Formula	Space group	Functional	Result	experiment
Mo20FeSi42	Immm	DFT-r2SCAN	density 6.25 g/cm³; energy above competing phases 19 meV/atom; cohesive energy 5.42 eV/atom; states at Fermi level 0.07 per eV per atom	-
trigonal CsCaSiTe₃	P3̄1m, no. 162	r2SCAN+rVV10	bulk modulus 24 GPa	-
Rb3NaMg6Sn2O12	C2/m	r2SCAN+rVV10	energy of formation -2.38 eV per atom	-
monoclinic La₂MnHfO₆	P2₁/c, no. 14	r2SCAN+U	volume 13.7 Å³ per atom	-
triclinic FeNi₁₅Zn₄ (001)	P1̄, no. 2	RPBE	adsorption energy of O by RPBE 0.16 eV; adsorption energy of CO by RPBE -1.27 eV; adsorption energy of O less that of CO by RPBE 1.44 eV	-
Ag3PS4	Pmn21	DFT-HSE06	theoretical band gap 2.21 eV	optical gap = 2.43 eV (at room temperature, by diffuse reflectance)
NdCoSi	P4/nmm	DFT-PBEsol	shear modulus 40 GPa; Young's modulus 102 GPa	-
Hf7SnO16	P2	DFT-r2SCAN	bulk modulus 191 GPa	-
tetragonal AgHg₂AlO₄	P4̄2₁c, no. 114	r2SCAN+rVV10	shear modulus 21 GPa; Young's modulus 57 GPa	-
trigonal V₄Au₂C₃ (0001)	P3̄m1, no. 164	DFT-r2SCAN	surface energy 0.96 J/m²	-
Ba8S7	Fm-3m	DFT-HSE06	density 4.15 g/cm³	-
tetragonal BaMn₂Bi₂	I4/mmm, no. 139	r2SCAN+rVV10	bulk modulus 40 GPa	-